First-principles data

Formula; Symmetry; Case; Theory; Remark; Result; measured
sulphur trioxide; P21/c, No. 14; (010) biaxial strain, ε = +1%; r2SCAN+rVV10; -; V/N 12.9 Å3/atom; unstrained SO3 (P21/c): volume 13.78 Å³/atom (diffraction)
SrRuPb2O6; R-3, No. 148; -; HSE06; -; theoretical energy gap 0.00 eV; -
SnMoTe4; Cm, No. 8; -; optPBE-vdW; -; V/N 30.1 Å3/atom; -
TaRh2Ni; P4/mmm; -; HSE12s; -; theoretical energy gap 0.00 eV; -
Rb4PdPtSe4; C2/m, No. 12; -; rSCAN; doubtful: it includes the strain energy of another functional's geometry; E_f -1.02 eV/atom; -
LiAgS; F-43m, No. 216; -; HSE06; without LO-TO splitting; highest-frequency Γ mode without LO–TO splitting 254 1/cm; -
Ag2UO4; I4/mmm, No. 139; -; BLYP; -; directionally averaged hole effective mass (harmonic mean) 1.162 mₑ; -
MgZn4S5; I-4m2, No. 119; -; r2SCAN; -; V/N 20.2 Å3/atom; -
Hf3Cu2; I4/mmm, No. 139; at 4 gigapascals; PBEsol; -; lowest zone-center optical phonon frequency (negative if imaginary) 88.77 1/cm; -
LaSc3N4; P4/mmm, No. 123; -; PBEsol; -; V/N 13.1 Å3/atom; -
TaAlCo4; F-43m, No. 216; -; r2SCAN; without LO-TO splitting; highest-frequency Γ mode without LO–TO splitting 407 1/cm; -
Mg3PtAl3Si2; P-62m; -; LDA; -; E_f -0.43 eV/atom; -
stannite Cu2ZnGeTe4; -; +1.5% [100] uniaxial strain; r2SCAN; -; lowest zone-center optical phonon frequency (negative if imaginary) 55.31 1/cm; -
lanthanum scandate; P-6m2, No. 187; -; r2SCAN; -; theoretical energy gap 1.97 eV; LaScO3 (Pnma): band gap 6.0 eV (onset of optical conductivity)
Ga5AlPAs5; P3m1, No. 156; -; HSE06; -; theoretical energy gap 1.48 eV; -
Pt2PdSn; P4/mmm, No. 123; -; r2SCAN+SOC; -; near-Fermi-level density of states (DOS, window half-width ≈ 0.4 eV) 0.335 states/eV per atom; -